DFT results

Q: What does HSE06 hybrid DFT give for RbNaPdO2 (P21/m)?
A: The calculated smallest direct band-gap energy E_g,dir is 3.58 eV.

In the lab, Ba2O6TeZn (R-3m) shows a band gap of 3.52 eV (12-layer polytype, powder, UV-visible absorption).
Task: estimate the HSE06 hybrid DFT result for Ba2O6TeZn (R-3m, rhombohedral).
Answer: calculated electronic band gap 3.84 eV

Task: estimate the r2SCAN+rVV10 result for BaBiLiTe (Imm2, orthorhombic).
Answer: volume 31.8 Å³/atom

Q: What does HSE06 hybrid DFT give for As2Cs2O6Ti (R-3m, rhombohedral)?
A: The calculated smallest direct band-gap energy E_g,dir is 3.33 eV and the crystal density is 4.73 g/cm3.

Task: estimate the r2SCAN meta-GGA result for NH4In2I3 (P3m1).
Answer: formation enthalpy -0.48 eV per atom

Q: What does r2SCAN meta-GGA give for L10 PtZn (P4/mmm, tetragonal)?
A: The lowest principal value of ρ_e-ph at 300 K from the r2SCAN functional is 2.46 μΩ·cm, the resistivity ratio of the least conductive to the most conductive direction at the r2SCAN level is 1.49, the phonon-limited resistivity at 77 K from the Ziman formula (r2SCAN) is 0.60 μΩ·cm, the r2SCAN relative temperature coefficient of the electron-phonon resistivity, d(ln ρ)/dT, at 300 K is 0.35 % per K, the electron momentum relaxation time at 300 K (Drude model) is 26.8 fs and the r2SCAN plasma frequency is 7.61 eV.

Q: What does rev-vdW-DF2 give for NaP3Zn4 (P4/mmm, tetragonal)?
A: The crystal density is 4.11 g/cm3.

Task: estimate the r2SCAN meta-GGA result for In2LiMg3 (P4/mmm, tetragonal).
Answer: calculated electronic band gap 0.00 eV

Task: estimate the rev-vdW-DF2 result for Bi2GeI2 (R-3m, rhombohedral).
Answer: volume 36.9 Å³/atom

Q: What does r2SCAN+rVV10 give for Cl2O3PoZn2 (P2_1/m, monoclinic)?
A: The crystal density is 5.62 g/cm3 and the E_coh per atom is 3.48 eV per atom.

Q: What does r2SCAN meta-GGA give for BeIn2MgTe5 (P1, triclinic)?
A: The volume is 33.0 Å³/atom.

Q: What does at 1064 nm, r2SCAN carried to HSE06's gap by Miller's rule give for AlBLi2S4 (I-4, tetragonal) (wavelength: 1064)?
A: The effective nonlinear coefficient d_eff at 1064 nm in the optimum phase-matching direction is 0.00 pm/V, the squared phase-matched non-linear coefficient over refractive index cubed at 1064 nm is 0.00 pm²/V², the d_powder(1064 nm) is 3.83 pm/V and the largest second-harmonic d coefficient for all-parallel polarisations at a fundamental wavelength of 1064 nm is 5.23 pm/V.

Task: estimate the r2SCAN meta-GGA result for Br2CaO4 (C2/m, monoclinic).
Answer: ε_inf 4.11, frequency of the softest optical mode at the Brillouin-zone center 68 cm^-1 and highest Γ-point phonon frequency including LO–TO splitting 714 cm^-1

Task: estimate the DFT (PBEsol) result for BaMg2NiH8 (P-3m1) (wavelength: 633, thickness: 10).
Answer: CIELAB b* 16, chroma C* 16, planar-surface α_s 58 %, visible light transmission (VLT) at 10 nm film thickness 64 %, hyperbolic bandwidth 0.78 eV and polarised reflectance contrast ΔR at 633 nm 44 points

Q: What does r2SCAN+rVV10 give for AgAuO3 (Cc, monoclinic)?
A: The magnetic moment is 0.00 μB per atom.

In experiments on Ga2Te4Zn (defect chalcopyrite (uncertain)), the band gap is 1.35 eV (298 K).
Q: What does HSE06 hybrid DFT give for Ga2Te4Zn (P-42m, tetragonal)?
A: The calculated electronic band gap is 1.40 eV.

Task: estimate the DFT (PBEsol) result for CaYB4C4 (P4/m).
Answer: formation enthalpy -0.43 eV per atom

Q: What does the Bethe-Salpeter equation (on r2SCAN's bands) give for Li2BeSiO4 (Pc) (gap: G0W0)?
A: The Bethe-Salpeter binding energy E_b of the first singlet exciton is 1.160 eV, the E(first non-dark singlet) − E(S_1) is 200 meV and the singlet–triplet energy gap ΔE_ST is 220.8 meV.

Q: What does HSE06 hybrid DFT give for LuO4Ta (I4_1/a, tetragonal)?
A: The calculated smallest direct band-gap energy E_g,dir is 6.15 eV.

Q: What does DFT (PBEsol) give for La2MgO6Ti (P2_1/m, monoclinic)?
A: The ε_inf is 5.35, the frequency of the softest optical mode at the Brillouin-zone center is 87 cm^-1 and the highest Γ-point phonon frequency including LO–TO splitting is 708 cm^-1.

Q: What does PBEsol, quasi-harmonic to first order give for Th2Pd3Ge4 (Cmcm)?
A: The orientationally averaged linear TEC α at T = 300 K (GGA-PBEsol) is 12.3 ppm/°C, the DFT-PBEsol average linear TEC in the range 300–1000 K is 12.6 ppm/°C, the Grüneisen γ (PBEsol, 300 K) is 2.29 and the thermal pressure coefficient αK_T at 300 K (PBEsol) is 4.82 MPa/K.

Q: What does DFT (PBEsol) give for BaBiPdSb (Cmcm, orthorhombic)?
A: The crystal density is 8.33 g/cm3 and the N(E_F) is 0.33 per eV per atom.

Task: estimate the r2SCAN meta-GGA result for P2Ti (P4/nmm, tetragonal).
Answer: magnetic moment 0.00 μB per atom

Q: What does r2SCAN+rVV10 give for GaITe (Pnnm, orthorhombic)?
A: The volume is 34.7 Å³/atom.